DFT results

formula  space group  case  method  remark  result  experimental value
MnCo2Al  Fm-3m  -  r²SCAN+rVV10  -  DOS within ~0.4 eV of E_F 0.743 states/eV per atom; spin polarization P close to the Fermi level 23.56 %; largest atomic spin magnetic moment 2.915 μ_B  -
SnGeTe3  P-31m, no. 162  2D sheet, number of layers: 1  BEEF-vdW  doubtful  DOS within ~0.2 eV of E_F 0.544 states/eV per atom  -
Ba2MnO4  I4/mmm  Pb substituting for Ba, 1 in 10  PBEsol  not the ground state  energy of substitution 3.73 eV  -
KTlPb2Br6  R3, no. 146  Bi_Pb (site 1 of 2), on 1 of 6 sublattice sites  PBEsol  doubtful: the moment doesn't fit the electron count, so bands are partly filled on this k-mesh  net magnetic moment of the simulation cell (spin only) 0.556 μ_B; largest atomic spin magnetic moment 0.170 μ_B  -
HfTaFe4  P-3m1, no. 164  neutral v_Fe (site 2 of 3), 36-atom simulation cell  r2SCAN  doubtful: the result may have an error that comes from the set-up or the analysis  average outward displacement of the defect's nearest neighbors -0.101 Å  -
Pt2Pd7  P-31m  (11-20) surface, 9.5 Å film  PBEsol  -  γ_surf 1.96 J/m²  -
(100) K2CaBr4 surface  C2/m, no. 12  film 18.3 angstroms in thickness  HSE06  -  EA 1.48 eV  -
BaSrAgBi  F-43m  -  PBEsol  -  min. optical phonon freq. at Γ (imag. as negative) 52.20 cm-1  -
SrNbO3  R-3c, no. 167  -  MACE-MPA-0 (machine-learned potential)  -  volume per atom 13.4 Å³ per atom  SrNbO3 (Pnma): volume 13.07 Å³/atom (diffraction)
Sr6ZnIn  C2/m, no. 12  Hf_Sr (12-fold site), on 1 of 24 sublattice sites  PBEsol  -  DOS within ~0.4 eV of E_F 1.062 states/eV per atom  -
Y8CP3S4  R-3m, no. 166  neutral Y_i, relative to the pure elements, supercell of 32 atoms  OFR2  doubtful: it includes the strain energy of another functional's geometry  E_f 4.80 eV  -
CdIrSn2  Cmcm, no. 63  -  SOGGA  -  formation energy from the elements -0.22 eV atom⁻¹  -
SrAg5  F-43m, no. 216  neutral v_Ag (16-fold site), 24-atom simulation cell  r2SCAN  -  DOS within ~0.4 eV of E_F 0.376 states/eV per atom  -
Ga6As5N  P31m, no. 157  -  PET-MAD-S 1.6 (machine-learned potential)  -  formation energy from the elements -0.37 eV atom⁻¹  -
Y2Rh2Zn  Immm  -  PET-MAD-S 1.6 (machine-learned potential)  -  arithmetic mean of the Voigt and Reuss shear moduli 33.99 GPa; polycrystalline Young's modulus (Hill) 92.32 GPa; ν_H 0.358  -
(110) La2AsSb surface  P4/mmm, no. 123  film 18.9 angstroms in thickness  PBEsol+D3(BJ)  -  workfunction 3.96 eV  -
Sr6TeS4Se  C2/m, no. 12  -  MACE-MPA-0 (machine-learned potential)  -  formation energy from the elements -2.04 eV atom⁻¹  -
PbZnTe2  -  neutral v_Te (next to 3 Pb) in a sheet, relative to the pure elements, supercell of 36 atoms  PBEsol  -  E_f 1.56 eV  -
(11-20) Li4CaSb2 surface  R-3m, no. 166  film 9.3 angstroms in thickness  HISS+SOC  -  EA 2.59 eV  -
Cs4Cu2SbBi  Amm2, no. 38  Zn_Cu, Zn doping level: 25%  r2SCAN  -  computed largest E_g near the Fermi energy 0.551 eV; computed occupied-unoccupied gap 0.020 eV  -
wurtzite MgS  P63mc  (11-20) surface, 14.1 Å film  PET-OMAD-S (machine-learned potential)  -  γ_surf 0.58 J/m²  -
(100) ScCo4Sb2 surface  P42/mnm, no. 136  film 3.6 angstroms in thickness  BEEF-vdW  doubtful: it includes the strain energy of another functional's geometry  γ_surf 1.27 J/m²  -
BaAgF5  P-1  -  HISS  doubtful  effective mass of electrons 3.48 mₑ  -
(10-10) Cd2ZnS3 surface  P63mc, no. 186  film 6.9 angstroms in thickness  HSE06  -  nearest-neighbor distance averaged over all atoms 2.387 Å; vertical distance between the film's topmost and bottommost nuclei 5.446 Å; minimum interatomic distance 2.228 Å  -
RaMnTeO6  P312, no. 149  neutral Te_i, 27-atom simulation cell  r2SCAN  -  largest atomic shift in the host crystal 0.332 Å  -
vanadium(III) oxychloride  Pmmn, no. 59  2D sheet, 2 monolayers  r²SCAN+rVV10  -  net magnetic moment μ 0.67 μB per atom  -
La3Ag2NiGa2Sn  Amm2  -  PBEsol  -  DOS within ~0.4 eV of E_F 0.666 states/eV per atom  -
In4Te2SeS  R3m, no. 160  I_Te (site 2 of 2), on 1 of 8 sublattice sites  r²SCAN+D4  doubtful  energy of substitution 0.64 eV  -
Sr3GeO5  I4/mcm, no. 140  B_Ge, on 1 of 4 sublattice sites  r2SCAN  -  lattice parameter a 6.858 Å; c-axis lattice parameter 10.96 Å; avg. dopant–NN distance (4 neighbors) 1.514 Å; volume change per atom -3.072 %  -
(100) CoPdSi surface  P4/nmm, no. 129  film 10.5 angstroms in thickness  PBEsol  -  γ_surf 2.24 J/m²  -
ZrNb2Mo  P4/mmm, no. 123  -  MACE-MPA-0 (machine-learned potential)  -  elastic stiffness coefficient c44 11.36 GPa; ν_H 0.420; longitudinal sound speed in the polycrystalline material 4.858 km/s; transverse elastic wave velocity in the polycrystal 1.808 km/s; elastic Debye temperature θ_D 230.8 K  -
LaRuPdSi2  I-4m2, no. 119  Zr_La, on 1 of 9 sublattice sites  vdW-DF3-opt1  -  DOS within ~0.4 eV of E_F 0.546 states/eV per atom  -